Calculations on hexagonal palladium silicide with HISS yield a calculated band gap of 0.00 eV. Experiment gives Pd2Si (P-62m) a band gap of 0 eV (a metal, no gap).
With HSE12s, we obtain for cubic Ag3VO4 (silver orthovanadate) (P-43m) (with the lattice vectors of Ag3PO4) a calculated band gap of 1.81 eV.
Calculations on tetragonal Sn2TiO4 (P42/mbc) with HSE06 yield a calculated band gap of 1.97 eV. In experiments on it, the optical gap is 1.5 eV (roughly, the onset of the photovoltage, at an unstated temperature, by surface photovoltage spectroscopy, on a powder).
With rev-vdW-DF2, we obtain for C16H11BrO (P21/c) (at 3 GPa) a calculated band gap of 1.76 eV.
With rMS-RPBEl, we obtain for monoclinic AuPb (P21/m) (with the lattice vectors of AuSn) a calculated band gap of 0.00 eV.
With HSE06, we obtain for tetragonal Sc2MnAuC (P4/mmm) (remark: not the ground state) a calculated band gap of 0.00 eV.
With OFR2, we obtain for monoclinic NaMoW2Se3 (P21/m) a calculated band gap of 0.00 eV.
With DD-RSH-CAM, we obtain for tetragonal ScZrTaO6 (P42nm) (at 20 gigapascals) a calculated band gap of 6.14 eV.
Calculations on Ta2Ga (I4/mmm) with r²SCAN yield a calculated band gap of 0.00 eV.
Calculations on hexagonal YFe2C6 (P6/mmm) (with the lattice vectors of YFe2O6) with PBEsol+DMFT yield a calculated band gap of 0.00 eV.
With HSE12, we obtain for tetragonal In8As7Sb (P-4m2) (biaxially strained by +2.4% in the (001) plane) a calculated band gap of 0.27 eV.
With HSE06, we obtain for TiIr2Ga (I4/mmm) (-3% uniaxial strain along [001]) a calculated band gap of 0.00 eV.
Calculations on hexagonal close-packed lanthanum with MVS yield a calculated band gap of 0.00 eV. When La (phase not stated) is measured, the band gap is 0 eV (a metal, no gap).
With HSE06, we obtain for orthorhombic Ni3Fe (Pmmn) (biaxially strained by -2% in the (001) plane) a calculated band gap of 0.00 eV.
Calculations on tetragonal Ta8SeS3 (I4mm) (at 12 gigapascals) with LDA (VWN) yield a calculated band gap of 0.00 eV.
With HSE06, we obtain for W7O6F30 (R-3) (on the lattice of Te7O6F30) a calculated band gap of 4.62 eV.
Calculations on monoclinic C2MgN2Se2 (P21/c) with r²SCAN+D3(BJ) yield a calculated band gap of 3.34 eV.
With HSEsol, we obtain for rhombohedral Se (selenium) (R-3m) (at 4 gigapascals) a calculated band gap of 0.00 eV. Measurements on Se (grey (trigonal), P3121) at ambient pressure find a band gap of 1.8 eV.
Calculations on tetragonal TaP (tantalum phosphide) (I41md) (biaxially strained by +3% in the (100) plane) with GGA-PBEsol yield a calculated band gap of 0.00 eV. In experiments on unstrained TaP (I41md), the band gap is 0 eV (metallic, no gap).
With HSE06, we obtain for TiPd2 (I4/mmm) a calculated band gap of 0.00 eV.
Calculations on trigonal In2Al4P3Sb3 (P3m1) (biaxially strained by -1% in the (0001) plane) with HSE06 yield a calculated band gap of 0.29 eV.
Calculations on rhombohedral germanium telluride (+4.5% shear deformation between [1-100] and [11-20]) with HSE12 yield a calculated band gap of 0.41 eV. Measurements on unstrained GeTe (R3m) find an optical gap of 0.8 eV (crystalline, approximate absorption edge, probably Burstein-shifted above the true gap).
With GGA-PBEsol, we obtain for tetragonal Ta2Mn3Al (P4/mmm) a calculated band gap of 0.00 eV.
With r²SCAN, we obtain for tetragonal RbKH2I4 (I4) a calculated band gap of 4.23 eV.
Calculations on K2NbCl2Br4 (C2/m) with GGA-PBEsol yield a calculated band gap of 0.00 eV.
Calculations on monoclinic Na4Cd4P2BiSb (Pm) (+1.12% shear deformation between [100] and [010]) with BEEF-vdW yield a calculated band gap of 0.00 eV.
With HISS, we obtain for orthorhombic WCoPt6 (Fmmm) (with the lattice vectors of WCoNi6) a calculated band gap of 0.00 eV.
With GGA-PBEsol, we obtain for CdIn8 (I4/mmm) (at 2 GPa) a calculated band gap of 0.00 eV.
With HSE06, we obtain for tetragonal Mg2ZnS2Se (I4mm) a calculated band gap of 2.08 eV.
With revTPSS, we obtain for trigonal Nb2Mo2CN3 (P3m1) (at 1.5 gigapascals) a calculated band gap of 0.00 eV.
Calculations on monoclinic YScAl4N6 (Pm) (+1.2% [001] uniaxial strain) with LDA yield a calculated band gap of 1.18 eV.
With HSE06, we obtain for monoclinic La3AsS (P21/m) a calculated band gap of 0.00 eV.